Calculated properties

Cu3 Pt1 (Cmmm) by DFT-HSE06 → calculated bandgap 0.0 eV [experiment: Cu3 Pt1 (disordered fcc (A1), Fm-3m): band gap = 0 eV (metallic, no gap)]
1T-SnSe2 (P-3m1) by HSE06+D3 → calculated bandgap 1.4 eV [experiment: band gap = 1.0 eV (1T layered hexagonal (trigonal), optical absorption)]
F4 In1 Sc1 (C2/c) by DFT-HSE06 → calculated bandgap 3.7 eV
Al2InGaN4 (Amm2) by HSE12s+SOC → calculated bandgap 3.2 eV
Al1 Ru1 Y1 (P-6m2), at the lattice parameters of YRuGa by DFT-PBEsol → calculated bandgap 0.0 eV
alpha-TeO2 (P41212) by r²SCAN+rVV10 → calculated bandgap 3.4 eV [experiment: optical gap = 3.75 eV (α)]
MoSe3 (Imma) by HSEsol → calculated bandgap 0.0 eV
O3 Sr2 Zn1 (Immm) by EV93 → calculated bandgap 2.7 eV
Ga1 La3 Zn2 (P4/mmm), biaxially strained by -0.75% in the (100) plane by BLYP → calculated bandgap 0.0 eV
Bi2 Pb1 S4 (R-3m), at the lattice parameters of CaBi<sub>2</sub>S<sub>4</sub> by r²SCAN+rVV10 → calculated bandgap 1.0 eV
La1 Ni1 O3 (Imma) by HSE12s → calculated bandgap 0.0 eV [experiment: La1 Ni1 O3 (R-3c): band gap = 0 eV (a metal, no gap)]
brownmillerite Sr<sub>2</sub>In<sub>2</sub>O<sub>5</sub>, uniaxial [100] strain of +1.6%, laterally clamped by DFT-HSE06 → calculated bandgap 2.2 eV